Computed values

Within HSE06 hybrid DFT, Br₂Sn (P-3m1, No. 164) (in the unit cell of GeBr₂) is found to have a calculated smallest direct gap of 2.531 eV. In the lab, unstrained Br2Sn (Pnma) shows a band gap of 3.4 eV (powder, 300 K, diffuse reflectance).
Within PBEsol0, Ag2HgSnSTe3 (Cm) (+0.8% biaxial strain in the (010) plane) is found to have a calculated smallest direct gap of 0.940 eV.
Within DFT (PBEsol), Ba₂Mg₃O₂Sb₂ (I4/mmm, No. 139) (in the unit cell of Ba₂Mn₃Sb₂O₂) is found to have a calculated smallest direct gap of 0.816 eV.
Ba₂In₂O₅ (C2/m, No. 12) was studied in SCAN, where its calculated smallest direct gap equals 2.214 eV. In the lab, Ba2In2O5 (Ima2) shows an optical gap of 2.94 eV (at an unstated temperature, by diffuse reflectance spectroscopy, on a polycrystal).
F₆NO₂P (C2/m, No. 12) (under biaxial strain of +2% in the (001) plane) was studied in HSE06+D3, where its calculated smallest direct gap equals 5.681 eV, its energy relative to the unstrained cell equals -0.166 meV/atom and its mean in-plane stress, positive in tension equals 0.569 GPa.
Cd₂PbSeTe₂ (P3m1, No. 156) was studied in HSE06 hybrid DFT, where its calculated smallest direct gap equals 1.626 eV.
Ca4MgTe5 (R-3m) (at 1.5 GPa) was studied in HSE06 hybrid DFT, where its calculated smallest direct gap equals 3.151 eV.
Within HSE06 hybrid DFT, RbS₄Sc₂Tl (P-6m2, No. 187) is found to have a calculated smallest direct gap of 3.231 eV, a shear modulus (Hill average) of 30.91 GPa, a Young's modulus (Hill average) of 77.51 GPa, an elastic constant C11 of 95.97 GPa, an elastic constant C12 of 31.66 GPa and an elastic constant C13 of 28.36 GPa.
Within M06, B₃Ga₂N₆Sc (P-62m, No. 189) (in the unit cell of Ga₂AlB₃N₆) is found to have a calculated smallest direct gap of 3.399 eV.
CaF₆LuRb (P-6, No. 174) was studied in PBE0-1/3, where its calculated smallest direct gap equals 11.34 eV.
CdO₂Zn (P3m1, No. 156) (under uniaxial strain of +0.5% in the [1-100] direction) was studied in HSE06 hybrid DFT, where its calculated smallest direct gap equals 1.289 eV.
Within HSE06 hybrid DFT, alpha-Ga₂O₃ (+4.5% shear deformation between [11-20] and [1-100]) is found to have a calculated smallest direct gap of 4.709 eV and a median energy of the optical transitions of 11.89 eV. Experiment gives unstrained Ga2O3 (corundum, R-3c) a smallest direct gap of 5.32 eV.
BrI₃Rb₂Sn (I4mm, No. 107) (in the unit cell of Cs₂SnBrI₃) was studied in DFT (PBEsol), where its calculated smallest direct gap equals 0.827 eV.
Within DD-RSH-CAM, HfO₂ (Pbcn, No. 60) (under uniaxial strain of -1.5% in the [001] direction) is found to have a calculated smallest direct gap of 7.580 eV. Experimentally, unstrained HfO2 (phase not stated) has a smallest direct gap of 5.9 eV.
AgCu₂LiSe₄Zr (P-42m, No. 111) (+3% shear deformation between [001] and [100]) was studied in DFT (PBEsol), where its calculated smallest direct gap equals 1.425 eV.
AsCsNa₂ (Fm-3m, No. 225) was studied in GW (G0W0@HSE06), where its calculated smallest direct gap equals 1.804 eV.
GeIn₂S₅ (P1, No. 1) was studied in r2SCANh, where its calculated smallest direct gap equals 2.729 eV.
AsLa₂O₈P (I-4, No. 82) (under uniaxial strain of +2% in the [100] direction) was studied in DFT (PBEsol), where its calculated smallest direct gap equals 4.214 eV.
Hg₆S₄SeTe (P3m1, No. 156) (under uniaxial strain of -1% in the [11-20] direction) was studied in PBE0 (remark: doubtful), where its calculated smallest direct gap equals 0.791 eV.
CGe (P6₃/mmc, No. 194) (uniaxial strain ∥ [0001]: -3.6%, transverse dimensions constant) was studied in HSE06 hybrid DFT, where its calculated smallest direct gap equals 0.954 eV.
Within r2SCAN+D3(BJ), BiNS2F6 (Cmmm) (+2.25% shear strain between [100] and [010]) is found to have a calculated smallest direct gap of 2.089 eV.
C₈H₁₈N₂O₄ (C2/m, No. 12) (external pressure of 4 GPa) was studied in GLLB-SC, where its calculated smallest direct gap equals 7.473 eV.
Br₂La₂Sn (R-3m, No. 166) (under biaxial strain of +1% in the (0001) plane) was studied in r2SCAN+D3(BJ), where its calculated smallest direct gap equals 0.716 eV.
Bi₄S₇Sn (Cm, No. 8) (under uniaxial strain of -4.5% in the [100] direction) was studied in HSE06 hybrid DFT, where its calculated smallest direct gap equals 0.839 eV, its energy relative to the unstrained cell equals 6.406 meV/atom and its uniaxial stress, positive in tension equals -1.552 GPa.
AlLiO₂ (P6₃/mmc, No. 194) was studied in DFT (PBEsol), where its calculated smallest direct gap equals 3.908 eV.
SSe₃TiZr (Pm, No. 6) (under uniaxial strain of +0.5% in the [001] direction) was studied in HSE12s, where its calculated smallest direct gap equals 0.829 eV.
ClMnO₃ (Cmc2₁, No. 36) (external pressure of 2 GPa) was studied in HSE06+D3, where its calculated smallest direct gap equals 3.031 eV.
Within GW (G0W0@HSE06), PtS₄Zr (P2/m, No. 10) (under uniaxial strain of -1% in the [001] direction) is found to have a calculated smallest direct gap of 2.132 eV.
Within HSE06+D3, AgAuCl₄ (C2/m, No. 12) (under uniaxial strain of +3% in the [001] direction) is found to have a calculated smallest direct gap of 2.239 eV, an energy relative to the unstrained cell of 0.874 meV/atom and a uniaxial stress, positive in tension of 0.391 GPa.
Within DFT-LDA, AgScSe₂ (P3m1, No. 156) (in the unit cell of ScAgS₂) is found to have a calculated smallest direct gap of 1.072 eV.
C₈H₇BrO₂ (P-1, No. 2) (under biaxial strain of -1% in the (001) plane) was studied in DFT-LDA, where its calculated smallest direct gap equals 2.251 eV.
Within r2SCANh, Hf2Zr2S5Se3 (Pm) (+3% shear strain between [100] and [010]) is found to have a calculated smallest direct gap of 1.352 eV.